compound & space group & case & functional & remark & result & experiment \\
\hline
half-Heusler YNiSb & - & - & DFT-r2SCAN & - & mean linear thermal expansion (100 K) 7.8 ppm/K; mean linear thermal expansion (200 K) 10.5 ppm/K; mean linear thermal expansion (300 K) 11.1 ppm/K; mean linear thermal expansion (400 K) 11.3 ppm/K; mean linear thermal expansion (500 K) 11.5 ppm/K; mean linear thermal expansion (700 K) 11.6 ppm/K & - \\
TmFeO3 & Pnma & at 600 K & r2SCAN+U & - & lattice thermal conductivity 2.6 W/(m K); isotopically pure lattice thermal conductivity 2.6 W/(m K); lattice thermal conductivity in 100 nm grains 2.2 W/(m K); lattice thermal diffusivity 0.73 mm²/s; isochoric heat capacity 3.54 MJ/(m³ K); heat capacity weighted anharmonic linewidth percent of frequency 5.9 & - \\
Bi2AsS2 & C2/m & - & r2SCAN and r2SCAN+rVV10 & - & static permittivity 41.3 & - \\
protoenstatite (magnesium metasilicate) & - & p-type carriers & r2SCAN + spin-orbit coupling & - & Seebeck coefficient at 300 K (doping 1e+18 per cm³) 698 μV/K; Seebeck coefficient at 300 K (doping 1e+19 per cm³) 500 μV/K; Seebeck coefficient at 300 K (doping 1e+20 per cm³) 304 μV/K; Seebeck coefficient at 300 K (doping 1e+21 per cm³) 122 μV/K & - \\
Sr5Al2F16 & Ccce & - & DFT-r2SCAN & - & nearest neighbours (Al–F) 1.79 Å; nearest neighbours (Sr–F) 2.44 Å & - \\
CuBe2GaSe4 & I-42m & - & DFT-r2SCAN & - & band gap's slope at 300 K (by thermal expansion) -0.01 meV/K; band gap's zero point shift (by thermal expansion) 0.00 meV; band gap's shift at 300 K (by thermal expansion) -2 meV & - \\
hexagonal Rb3Bi & P63/mmc & holes & r2SCAN + spin-orbit coupling & The undoped crystal's own electrons and holes change the coefficient by 10 μV/K or more up to 10²⁰ per cm³ at 300 K, up to 10²¹ at 600 K and up to 10²¹ at 900 K, and the second set's often at heavier doping and lower temperature too. Those values, of which some even have their sign reversed, hang on the overlap, and on giving electrons and holes the same relaxation time. r2SCAN can close a real gap. HSE06 gives these bands no gap & Seebeck coefficient at 900 K (doping 1e+18 per cm³) -80 μV/K; Seebeck coefficient at 900 K (doping 1e+19 per cm³) -80 μV/K; Seebeck coefficient at 900 K (doping 1e+20 per cm³) -66 μV/K; Seebeck coefficient at 900 K (doping 1e+21 per cm³) 82 μV/K & - \\
BaAl2Si2 & I4/mmm & - & DFT-r2SCAN & - & resistivity rise at 300 K 0.38 % per K; resistivity at 77 K 5.2 μΩ cm; resistivity of 8nm wire along best of three axes at 300 K 66 μΩ cm; current weighted mean free path at 300 K 12 nm; Drude lifetime at 300 K 16 fs; electronic thermal conductivity by Wiedemann Franz at 300 K 21 W/(m K) & - \\
Sr5Zr3F22 & P2_12_12 & - & DFT-r2SCAN & - & electronic permittivity 2.42; ionic permittivity 7.94; refractive index 1.56; birefringence 0.035; reflectance below the gap 0.047; electronic polarisability 31.1 Å³ per formula unit & - \\
K2Se3 & Cmc21 & at 300 K & r2SCAN+rVV10 & - & frequency below which heat is carried in 100 nm grains (50%) 36 cm-1; frequency below which heat is carried in 100 nm grains (90%) 78 cm-1 & - \\
BaGeV2O8 & C2/m & - & DFT-r2SCAN & has imaginary modes & most imaginary phonon frequency -30 cm-1; highest phonon frequency 1012 cm-1; highest longitudinal phonon frequency at gamma 1012 cm-1 & - \\
CaRhO3 & Cmcm & - & DFT-r2SCAN & - & rms displacement along one axis at 0 K (Ca) 0.046 Å; rms displacement along one axis at 0 K (Rh) 0.029 Å; rms displacement along one axis at 0 K (O) 0.053 Å & - \\
GaF2 & C2/c & - & DFT-r2SCAN & without LO-TO splitting & top optical phonon 599 cm⁻¹ & - \\
Bi3SbTe6 & P21/m & - & r2SCAN + spin-orbit coupling & The undoped crystal's own electrons and holes change the coefficient by 10 μV/K or more up to 10¹⁹ per cm³ at 600 K and up to 10²⁰ at 900 K, and the second set's often at heavier doping and lower temperature too. Those values, of which some even have their sign reversed, hang on the gap, and on giving electrons and holes the same relaxation time. r2SCAN usually makes a gap too narrow. HSE06 gives these bands a gap of 0.48 eV & undoped carriers of each sign (300 K) 2.8e+16 per cm³; undoped carriers of each sign (600 K) 3.8e+18 per cm³; undoped carriers of each sign (900 K) 2.5e+19 per cm³ & - \\
monoclinic lanthanum orthophosphate & - & - & DFT-r2SCAN & - & highest phonon frequency 1162 cm-1; highest longitudinal phonon frequency at gamma 1162 cm-1; mean phonon frequency 458 cm-1; Debye temperature of the mean phonon frequency 879 K; widest phonon gap 307 cm-1; zero point energy 85.3 meV/atom & - \\
InGaAl2O6 & C2/c & - & DFT-r2SCAN & - & nearest neighbours (Al–O) 1.76 Å; nearest neighbours (Ga–O) 1.83 Å; nearest neighbours (In–O) 2.21 Å & - \\
Sr4Zr4O11 & P1 & - & DFT-r2SCAN & - & nearest neighbours (Zr–O) 2.07 Å; nearest neighbours (Sr–O) 2.52 Å & - \\
ordered In0.75Al0.25P & P-43m & electrons as charge carriers & r2SCAN + spin-orbit coupling & - & Seebeck coefficient at 600 K (doping 1e+18 per cm³) -343 μV/K; Seebeck coefficient at 600 K (doping 1e+19 per cm³) -166 μV/K; Seebeck coefficient at 600 K (doping 1e+20 per cm³) -110 μV/K & - \\
CdZn3O4 & Pmn21 & electrons & r2SCAN + spin-orbit coupling & The undoped crystal's own electrons and holes change the coefficient by 10 μV/K or more up to 10¹⁸ per cm³ at 900 K, and the second set's often at heavier doping and lower temperature too. Those values hang on the gap, and on giving electrons and holes the same relaxation time. r2SCAN usually makes a gap too narrow. HSE06 gives these bands a gap of 1.98 eV & Seebeck coefficient at 600 K (doping 1e+18 per cm³) -351 μV/K; Seebeck coefficient at 600 K (doping 1e+19 per cm³) -170 μV/K; Seebeck coefficient at 600 K (doping 1e+20 per cm³) -57 μV/K & - \\
HfTa2C3 & Immm & - & PBEsol + spin-orbit coupling & - & electron phonon coupling lambda 0.59; three lowest branches share of lambda 31 %; superconducting temperature 3.9 K; superconducting temperature anisotropic 4.0 K; superconducting temperature by McMillan's formula 4.8 K; superconducting temperature by Allen and Dynes formula 4.9 K & - \\
HgBeSe2 & Pna2_1 & - & DFT-r2SCAN & - & electron Frohlich coupling 0.634; electron polaron binding 13 meV; electron polaron mass 0.17 m_e; hole Frohlich coupling 1.30; hole polaron binding 27 meV; mean longitudinal polar phonon 20 meV & - \\
MnTe2O5 & Pbcn & - & r2SCAN+U & - & mean linear thermal expansion at 300 K 8.4 ppm/K; fully quasi harmonic thermal expansion at 300 K 8.7 ppm/K; mean Gruneisen parameter at 300 K 0.69; thermal pressure at 300 K 1.5 MPa/K; zero point swelling 0.56 % of volume; volume at 300 K 15.69 Å³/atom & volume = 15.40 Å³/atom (diffraction) \\
ZnGaAsS & R3m & - & DFT-r2SCAN & - & highest polar longitudinal frequency 350 cm-1 & - \\
LaAgOTe & P4/nmm & - & DFT-r2SCAN & - & vibrational free energy (50 K) 29 meV/atom; vibrational free energy (100 K) 23 meV/atom; vibrational free energy (200 K) -2 meV/atom; vibrational free energy (298 K) -37 meV/atom; vibrational free energy (600 K) -187 meV/atom; vibrational free energy (1000 K) -445 meV/atom & - \\
CaMg2Sb2 & P-3m1 & - & r2SCAN + spin-orbit coupling & The undoped crystal's own electrons and holes change the coefficient by 10 μV/K or more up to 10¹⁸ per cm³ at 900 K, and the second set's often at heavier doping and lower temperature too. Those values hang on the gap, and on giving electrons and holes the same relaxation time. r2SCAN usually makes a gap too narrow. HSE06 gives these bands a gap of 1.14 eV & undoped carriers of each sign (600 K) 2.5e+15 per cm³; undoped carriers of each sign (900 K) 1.3e+17 per cm³ & - \\
BaMg3Sn2 & C2/m & p-type carriers & r2SCAN + spin-orbit coupling & The undoped crystal's own electrons and holes change the coefficient by 10 μV/K or more up to 10²¹ per cm³ at 300 K, up to 10²¹ at 600 K and up to 10²¹ at 900 K, and the second set's often at heavier doping and lower temperature too. Those values hang on the overlap, and on giving electrons and holes the same relaxation time. r2SCAN can close a real gap. HSE06 gives these bands no gap & highest power factor over relaxation time (300 K) 1.3 ×10¹⁰ W/(m K² s); highest power factor over relaxation time (600 K) 4.5 ×10¹⁰ W/(m K² s); highest power factor over relaxation time (900 K) 6.9 ×10¹⁰ W/(m K² s) & - \\
Ag2PtF8 & C2/m & - & DFT-HSE06 & - & electronic permittivity 3.42; refractive index 1.85; birefringence 0.352; reflectance below the gap 0.089; electronic polarisability 16.1 Å³ per formula unit & - \\
Cu2HfTe3 & C2/m & at 300 K & DFT-r2SCAN & - & median speed (heat carriers along the best direction) 1.4 km/s; median lifetime (heat carriers along the best direction) 21 ps & - \\
Sc4In2O9 & P-3c1 & at 300 K & DFT-r2SCAN & - & cubic forces at classical thermal displacements percent of harmonic 15; four phonon percent of heat carrying phonons scattering 3; tunnelling percent of conductivity 6 & - \\
Cs2O2 & Immm & - & r2SCAN and r2SCAN+rVV10 & - & highest polar longitudinal frequency 287 cm-1 & - \\
RhSbS3 & Pnma & at 300 K & DFT-r2SCAN & - & lattice thermal conductivity within one 100 nm grain (a) 1.4 W/(m K); lattice thermal conductivity within one 100 nm grain (b) 8.2 W/(m K); lattice thermal conductivity within one 100 nm grain (c) 1.2 W/(m K) & - \\
Na2Dy2B2TeO10 & P2_1/c & at 600 K & DFT-r2SCAN & - & median free path (heat carriers) 14 nm; median speed (heat carriers) 2.7 km/s; median lifetime (heat carriers) 4.0 ps & - \\